{"formula": "SrCu2O2", "sg": "I41/amd, No. 141", "xc": "B3LYP", "volume [Å³/atom]": 15.5}
{"formula": "Ba7Ge2S6", "sg": "Imm2, No. 44", "xc": "r2SCANh", "volume [Å³/atom]": 33.2}
{"formula": "V2Ge2N", "sg": "P63/mmc, No. 194", "xc": "DFT-r2SCAN", "volume [Å³/atom]": 13.1}
{"formula": "silver indium selenide", "sg": "R-3m, No. 166", "measured": "AgInSe2 (I-42d): volume 27.27 Å³/atom (diffraction)", "xc": "r2SCAN+rVV10", "volume [Å³/atom]": 22.2}
{"formula": "LiAl5Sb4Te2", "sg": "C2, No. 5", "xc": "DFT-r2SCAN", "volume [Å³/atom]": 29.6}
{"formula": "LaPtN", "sg": "P42/mmc, No. 131", "xc": "DFT-r2SCAN", "volume [Å³/atom]": 18.4}
{"formula": "SmPtAl", "sg": "Pnma, No. 62", "xc": "DFT-r2SCAN", "volume [Å³/atom]": 20.3}
{"formula": "NaPt", "sg": "R-3m, No. 166", "xc": "DFT-r2SCAN", "volume [Å³/atom]": 16.5}
{"formula": "Cs2NaTaTe4", "sg": "P42/nnm, No. 134", "xc": "r2SCAN+rVV10", "volume [Å³/atom]": 41.7}
{"formula": "BaCu2TiS4", "sg": "P21/c, No. 14", "xc": "r2SCAN+rVV10", "volume [Å³/atom]": 21.7}
{"formula": "RbTiTe2", "sg": "R-3m, No. 166", "xc": "DFT-PBEsol", "volume [Å³/atom]": 30.1}
{"formula": "NbGaGe", "sg": "P3212, No. 153", "xc": "r2SCAN+rVV10", "volume [Å³/atom]": 16.2}
{"formula": "bixbyite gallium oxide", "measured": "Ga2O3 (C2/m): volume 10.44 Å³/atom (273 K, diffraction)", "xc": "r2SCAN+U", "volume [Å³/atom]": 9.9}
{"formula": "LiNi2Ga3", "sg": "P4/mmm, No. 123", "xc": "DFT-r2SCAN", "volume [Å³/atom]": 12.5}
{"formula": "PdAuIn2", "sg": "Fm-3m, No. 225", "xc": "DFT-r2SCAN", "volume [Å³/atom]": 18.7}
{"formula": "LaAsS", "sg": "Pnma, No. 62", "xc": "r2SCAN+rVV10", "volume [Å³/atom]": 23.7}